Calculated properties

With r2SCAN meta-GGA, we obtain for Ba3P14 (space group P21/c) (at 300 K) a κ_L,a of 0.85 W/(m K), a κ_lat (b axis) of 0.60 W/(m K) and a lattice thermal conductivity κ_l in the c direction of 0.70 W/(m K).
With r2SCAN meta-GGA, we obtain for hexagonal Hf2N2S (space group P63/mmc) (at 600 kelvin) a κ_L,a of 10 W/(m K), a κ_lat (b axis) of 10 W/(m K) and a lattice thermal conductivity κ_l in the c direction of 5.2 W/(m K).
With r2SCAN+U, we obtain for rhombohedral iron chlorine boracite (space group R3c) (at 300 kelvin) a κ_L,a of 9.4 W/(m K), a κ_lat (b axis) of 9.4 W/(m K) and a lattice thermal conductivity κ_l in the c direction of 11 W/(m K).
Calculations on hollandite-type BaRu6O12 (at 600 kelvin) with r2SCAN meta-GGA (remark: metallic, and in good metals electrons carry most of the heat; the lattice part leaves out scattering by electrons, so may be too high) yield a lattice heat conductivity of 3.1 W/(m K), a lattice thermal conductivity κ_l in the absence of isotopic disorder of 3.1 W/(m K), a κ_ph with boundary scattering for 100 nm grains of 2.6 W/(m K), a phonon thermal diffusivity D_ph of 0.98 mm²/s, a C_V/V of 3.15 MJ/(m³ K) and a heat-capacity-weighted anharmonic linewidth (% of frequency) of 2.1.
Calculations on Cu2HgSnTeSe3 (space group Cm) (at 300 K) with r2SCAN+rVV10 yield a κ_L,a of 1.9 W/(m K), a κ_lat (b axis) of 1.8 W/(m K) and a lattice thermal conductivity κ_l in the c direction of 1.6 W/(m K).
Calculations on hexagonal lithium iodate (space group P63) (at 300 kelvin) with r2SCAN meta-GGA yield a lattice heat conductivity of 2.3 W/(m K), a lattice thermal conductivity κ_l in the absence of isotopic disorder of 2.3 W/(m K), a κ_ph with boundary scattering for 100 nm grains of 2.0 W/(m K), a phonon thermal diffusivity D_ph of 0.96 mm²/s, a C_V/V of 2.39 MJ/(m³ K) and a heat-capacity-weighted anharmonic linewidth (% of frequency) of 5.4. In experiments on LiIO3 (P63), the thermal conductivity is 1.27 W/(m K) (in the basal plane, 298 K).
Calculations on SrCaYRuO6 (space group Pc) (at 600 K) with r2SCAN meta-GGA yield a κ_L,a of 1.7 W/(m K), a κ_lat (b axis) of 1.7 W/(m K) and a lattice thermal conductivity κ_l in the c direction of 1.6 W/(m K).
With r2SCAN+rVV10, we obtain for rhombohedral Mn3PSe8 (space group R-3m) (at 600 kelvin) a κ_L,a of 10 W/(m K), a κ_lat (b axis) of 10 W/(m K) and a lattice thermal conductivity κ_l in the c direction of 1.0 W/(m K).
Calculations on cubic tin(IV) selenide (space group Fd-3m) (at 300 kelvin) with r2SCAN+rVV10 yield a lattice heat conductivity of 4.0 W/(m K), a lattice thermal conductivity κ_l in the absence of isotopic disorder of 4.1 W/(m K), a κ_ph with boundary scattering for 100 nm grains of 2.4 W/(m K), a phonon thermal diffusivity D_ph of 2.7 mm²/s, a C_V/V of 1.50 MJ/(m³ K) and a heat-capacity-weighted anharmonic linewidth (% of frequency) of 1.5. Measurements on SnSe2 (P-3m1) find a thermal conductivity of 6.9 W/(m K) (single crystal, in the basal plane, 300 K, laser flash).
Calculations on tetragonal Cs2MgH4 (space group I4/mmm) (at 300 kelvin) with r2SCAN meta-GGA yield a lattice heat conductivity of 4.8 W/(m K), a lattice thermal conductivity κ_l in the absence of isotopic disorder of 4.9 W/(m K), a κ_ph with boundary scattering for 100 nm grains of 3.2 W/(m K), a phonon thermal diffusivity D_ph of 3.6 mm²/s, a C_V/V of 1.33 MJ/(m³ K) and a heat-capacity-weighted anharmonic linewidth (% of frequency) of 5.3.
Calculations on monoclinic NiPt2Se6 (space group C2/m) (at 300 kelvin) with r2SCAN+rVV10 yield a lattice heat conductivity of 27 W/(m K), a lattice thermal conductivity κ_l in the absence of isotopic disorder of 28 W/(m K), a κ_ph with boundary scattering for 100 nm grains of 11 W/(m K), a phonon thermal diffusivity D_ph of 15 mm²/s, a C_V/V of 1.80 MJ/(m³ K) and a heat-capacity-weighted anharmonic linewidth (% of frequency) of 0.47.
With r2SCAN meta-GGA, we obtain for monoclinic SrPb2O2Se (space group P21/m) (at 600 kelvin) a κ_L,a of 0.46 W/(m K), a κ_lat (b axis) of 1.1 W/(m K) and a lattice thermal conductivity κ_l in the c direction of 0.52 W/(m K).